First-principles data

Measurements on CuFe2S3 (Pnma) find a bulk modulus of 55.3 GPa (cubanite, single crystal, isothermal, pressure derivative assumed 4, static compression). According to HSEsol, cubanite (CuFe2S3) has a bulk modulus K of 70 GPa.
Experimentally, Sb (R-3m) has a bulk modulus of 38.2 GPa (rhombohedral). According to optB88-vdW, Reuss's bound, as under hydrostatic pressure, A7 Sb has a bulk modulus K of 32 GPa.
Experimentally, NiAl (Pm-3m) has a bulk modulus of 158 GPa. According to RPA, B2 NiAl (Pm-3m) (structure relaxed at the r²SCAN level) has a bulk modulus K of 152 GPa.
According to revTPSS, ZrSi2 (Cmcm) has a bulk modulus K of 135 GPa.